crystal	space group	case	measured	method	remark	ionization potential (IP) [eV]
BiSbTe3	R3m	sheet, 1 layer	-	LDA	-	5.35
ScInN2	-	(010) film, about 9 Å thick, with Y for the outermost Sc	-	PBEsol	-	3.53
ferroelectric LiTaO3	R3c	(11-20) surface, 7.8 Å film	-	PBE	-	7.02
In2Te5	Cmc21	sheet, 1 layer	-	PBEsol+D3	-	4.91
β-indium monoselenide	-	sheet, 2 layers	-	LDA	-	5.81
zinc telluride (ZnTe)	-	(10-10) film, about 7 Å thick, with O for the outermost Te	-	PBEsol	-	5.42
2H-tin disulfide	P-3m1	sheet, 1 layer	SnS2 (P-3m1): ionisation energy 6.44 eV (single crystal, 300 K, slight surface contamination, possible band bending, XPS)	HSE06	-	7.35
LiBiSeTe	Pmn21	(100) face, 6.7 Å film	-	LDA	-	5.09
Y2OTe2	P-6m2	(11-20) face, 8.0 Å film	-	LDA	-	4.49
SnMgO2	P21/m	(010) surface, 7.0 Å film	-	LDA	-	4.91
HfSnO4	P-421m	(100) surface, 4.8 Å film	-	PBE	-	7.77
Al3P2As	-	(100) film, about 8 Å thick ({110} on the underlying cubic axes), with Sb for the outermost As	-	PBE	-	5.41
silver tetrachloroaluminate (AgAlCl4)	C2/m	sheet, 1 layer	-	HSE06@PBE	-	7.57
zincblende gallium phosphide	F-43m	(110) face, 5.8 Å film	ionisation energy 6.01 eV ((110) face)	PBE	-	5.41
alpha-HAlO2	-	(010) face, 4.3 Å film	-	PBE	-	8.49
α-lithium oxide	-	(111) face, 13.4 Å film	-	HSE06@PBE	-	5.22
Hg2ZnS2Se	P3m1	(11-20) surface, 4.2 Å film	-	PBE	-	5.74
Os2P2NCl	Pc	(010) face, 5.6 Å film	-	HSE06	-	5.43
W2Se3Te	C2/m	sheet, 2 layers	-	LAK	-	5.26
rock-salt PbTe	Fm-3m	(001) surface, 6.6 Å film	PbTe (Fm-3m): ionisation energy 4.9 eV (photoemission threshold)	HSE06@PBE	-	4.82
Sn4S4TeSe3	-	sheet	-	LDA	doubtful	5.56
diaspore-type HGaO2	-	(010) face, 4.5 Å film	-	PBE	-	8.41
TlInAl2Br8	P-1	sheet, 1 layer	-	rev-vdW-DF2	-	6.23
3R-MoSSe	R3m	sheet, 3 layers	-	HSEsol	doubtful	6.20